Calculated properties

According to r2SCAN+D3(BJ), tetragonal Sc₃S₄ in I4/mmm ((100) in-plane biaxial strain of +1.6%, no out-of-plane cell relaxation) has an average DOS within approximately ±0.2 eV of the Fermi level of 0.279 states/eV per atom, a strain-induced change in total energy of 7.133 meV per atom and an average in-plane stress (tensile positive) of 3.507 GPa.
According to DFT (LDA), monoclinic Ba₄AsSe₂I in P2/m has a softest optical mode frequency at q = 0 (negative if unstable) of 42.63 1/cm.
According to hybrid DFT (HSE06), Li2Ge4Sb5As in Cm has a formation energy from the elements of -0.07 eV atom⁻¹.
According to hybrid DFT (HSE06), orthorhombic CsMgAgS₂ in Cmme (+1.5% equibiaxial strain in (010)) has a maximum distance from S to its first-shell neighbors of 2.477 Å and a strain component in the direction normal to (010) of -0.872 %.
According to hybrid DFT (HSE06), trigonal TiSiC₂ in P3m1 (pressurized to 3 GPa) has a calculated Eg of 1.72 eV.
According to hybrid DFT (HSE06), trigonal SnSi₃CGe₃ in P3m1 has a bulk modulus B0 of 93 GPa.
According to DFT-PBEsol, hexagonal TiNi₆Si₄ in P6̄m2 has a second-order elastic constant C33 of 302.2 GPa, a second-order elastic constant C44 of 99.74 GPa, a Poisson's ratio (Voigt–Reuss–Hill average) of 0.326, a longitudinal sound velocity vl (polycrystalline) of 6.852 km s⁻¹, a transverse sound velocity vt of the polycrystalline aggregate of 3.479 km s⁻¹ and an elastic Debye temperature θD of 511.9 K.
According to EAM (force field), TaW4 in R-3m (+1% biaxial strain in the (11-20) plane) has a strain-induced change in total energy of 4.902 meV per atom and an average in-plane stress (tensile positive) of 4.752 GPa.
At the TPSS level, rhombohedral SiGe₇ in R3 (remark: doubtful: it includes the strain energy of another functional's geometry) shows a formation energy from the elements of 0.13 eV atom⁻¹.
According to r2SCAN+rVV10, beta-tungsten has a volume per atom of 15.9 Å³ per atom. When it is measured, the volume is 16.42 Å³/atom (diffraction).
According to DFT (r2SCAN), trigonal potassium hexachlorotitanate in P3̄m1 (remark: without LO-TO splitting) has a highest phonon wavenumber at q = 0 (without LO–TO splitting) of 329 1/cm.
At the DFT-PBEsol level, triclinic HgGaAlTeS₂Se in P1 (remark: doubtful) shows an average high-frequency dielectric constant of 8.107 and a static refractive index n(0) averaged over directions of 2.847.